Computed values

crystal	symmetry	case	theory	result	expt.
tetradymite-type Bi2Se2Te	-	ε_biax = +1.5% in the (0001) plane	SCAN+rVV10	average volume per atom 31 Å^3/atom	unstrained Bi2Se2Te (R-3m): volume = 29.43 Å³/atom (diffraction)
rhombohedral ZnAlAsS	No. 160	-	DFT-PBEsol	CBM effective mass 0.16 m_e	-
cubic Ba2CrSbO6	No. 225	ε_biax = +1.5% in the (111) plane	DFT-r2SCAN	maximum atom-resolved spin moment 2.600 μ_B; E_strained − E_unstrained 6.396 meV per atom; average of the two in-plane principal stresses (tension taken as positive) 5.075 GPa	-
orthorhombic zirconium tungsten boride ZrWB4	No. 71	-	DFT-r2SCAN	average volume per atom 9 Å^3/atom	-